Calculated properties

Q: What does r2SCAN give for Cu2Si4O9 (C2)?
A: The net magnetization is 0.00 μB/atom.

Q: What does r2SCAN give for Cs3FeS3 (P63/m)?
A: The largest site-resolved magnetic moment is 3.53 Bohr magnetons, the magnetisation μ0M is 0.00 T and the energetic preference for ferromagnetism over the lowest-lying alternative ordering is -4 meV per magnetic atom.

Task: estimate the r2SCAN result for L21 Rh2MnSb.
Answer: net magnetization 1.38 μB/atom

Task: estimate the r2SCAN result for BaCu2Te2 (I4/mmm) (no spin).
Answer: formation enthalpy -0.81 eV/atom

Task: estimate the r2SCAN result for HfPd2CdSb2 (I-42d).
Answer: formation enthalpy -0.59 eV/atom

Q: What does r2SCAN+rVV10 fit to orders, mean field give for InCrSe3 (R3m)?
A: The mean-field TC from exchange constants fitted to the energies of magnetic configurations is 419 K.

Task: estimate the DD-RSH-CAM result for MgH(BH4) (Pbcm).
Answer: calculated Eg 8.58 eV

Task: estimate the r2SCAN result for CaCdF4 (P4/mmm) (remark: without LO-TO splitting).
Answer: maximum zone-center phonon frequency (no LO-TO splitting) 400 1/cm

Q: What does PBE give for MoPt3 (Pm-3m)?
A: The atomic volume is 15.7 Å3/atom.

Q: What does r2SCAN+U+rVV10 give for Mn7F18 (R-3)?
A: The crystal density is 3.75 g/cc and the formation energy ΔEcp relative to the most competing phases is 31 meV atom⁻¹.

Task: estimate the r2SCAN result for KReBr4Cl2 (C2/c).
Answer: spin polarisation of the current along its most favourable direction 0.0 %, maximum altermagnetic spin splitting 0.00 eV, avg. altermagnetic splitting ΔE_avg 0.000 eV and energy by which the lowest altermagnetic ordering is favored over its best non-AM competitor -9.8 meV per magnetic atom

Q: What does r2SCAN give for LaAgAu (Imm2)?
A: The formation energy ΔEcp relative to the most competing phases is 19 meV atom⁻¹ and the total density of states (TDOS) at EF is 0.76 per eV per atom.

Q: What does HSE06 give for RbLaW2O8 (P4/nnc)?
A: The atomic volume is 16.8 Å3/atom.
Measurements on RbLaW2O8 (C2/m) find a volume of 14.68 Å³/atom (diffraction).

Task: estimate the r2SCAN result for Cr3Ir (P63/mmc) (no spin).
Answer: formation enthalpy 0.31 eV/atom

Task: estimate the HSE06 result for NaTcO(PO4) (C2/c).
Answer: calculated smallest valence-to-conduction band separation at the same k-point 2.64 eV and crystal density 4.16 g/cc

Q: What does PBE give for TlY2F7 (C2/m)?
A: The crystal density is 5.75 g/cc, the formation energy ΔEcp relative to the most competing phases is 85 meV atom⁻¹ and the cohesive energy is 5.43 eV/atom.